{"compound": "rhombohedral BaTiO3", "space_group": "R3m", "system": "+0.8% biaxial strain in the (11-20) plane", "measured": "unstrained BaTiO3 (tetragonal, P4mm): band gap 3.26 eV (298 K)", "method": "TPSS", "calculated band gap [eV]": 2.02}
{"compound": "CuNb₂CS₂", "space_group": "P3m1", "system": "P = 10 GPa", "method": "AM05", "calculated band gap [eV]": 0.00}
{"compound": "GeBi4Te7", "space_group": "P-3m1", "system": "-3% biaxial strain in the (0001) plane, other dimensions held", "measured": "unstrained GeBi4Te7 (P-3m1): band gap 0.21 eV (powder, temperature dependence of resistivity in the intrinsic region)", "method": "HSE", "calculated band gap [eV]": 0.71}
{"compound": "monoclinic Cu2SiS3", "space_group": "Cc", "system": "+3.6% uniaxial strain along [001], other dimensions held", "measured": "unstrained Cu2SiS3 (Cc): band gap 2.56 eV (powder)", "method": "HSE", "calculated band gap [eV]": 2.18}
{"compound": "Hg4SeTe3", "space_group": "Amm2", "system": "on the lattice of Cd4SeTe3", "method": "AM05", "calculated band gap [eV]": 0.00}
{"compound": "Zn₃MnBa₄Ge₄", "space_group": "I4̄2m", "method": "MS2", "calculated band gap [eV]": 0.00}
{"compound": "La₂MgSr", "space_group": "Pmm2", "system": "in the CaMgLa₂ lattice", "method": "HSEsol", "remark": "doubtful: it relaxed to a cell whose proportions differ from the given one's by over 8%", "calculated band gap [eV]": 0.00}
{"compound": "TiSe", "space_group": "P6̄m2", "method": "PBEsol+DMFT", "calculated band gap [eV]": 0.00}
{"compound": "AlBAs2", "space_group": "P-4m2", "method": "TM", "calculated band gap [eV]": 0.63}
{"compound": "InIrZrMg", "space_group": "F4̄3m", "method": "B3PW91", "calculated band gap [eV]": 1.59}
{"compound": "Sr₂BN₂Br", "space_group": "R3̄m", "method": "r²SCAN", "calculated band gap [eV]": 2.83}
{"compound": "GaInAg₂Te₄", "space_group": "I4̄", "measured": "AgGa0.5In0.5Te2 (alloy, I-42d): band gap 1.16 eV (film, 295 K, optical absorption edge)", "method": "evGW@r2SCAN", "calculated band gap [eV]": 1.14}